First-principles data

Q: What does r²SCAN give for RbCsMgCl4 [I4mm]?
A: The static relative permittivity is 6.7.

Task: estimate the MVS result for chalcopyrite copper aluminum disulfide.
Answer: calculated electronic band gap 2.45 eV
As measured, it has a band gap of 3.35 eV.

Task: estimate the PBEsol result for SrCaO2 [P4/mmm] (at 2 GPa) (remark: without LO-TO splitting).
Answer: highest Γ-point phonon frequency 387 1/cm

Task: estimate the HSE06 result for Pb5C4Ge [Cm].
Answer: ΔHf 1.34 eV atom⁻¹

Q: What does PET-OMat-S (machine-learned potential) give for CoInSi [P21/m] (+2% biaxial strain in the (010) plane)?
A: The volume is 16.1 A^3/atom.

Q: What does PBEsol give for Ti6SeO5 [P-62m] (+1% biaxial strain in the (10-10) plane)?
A: The volume is 10.8 A^3/atom.

Q: What does r²SCAN+rVV10 give for Mg2Co3Ga [R-3m]?
A: The magnetization M is 0.70 μB/atom.

Q: What does LDA give for ruthenium tetroxide [I-42m] (at 1.5 GPa)?
A: The volume is 12.7 A^3/atom.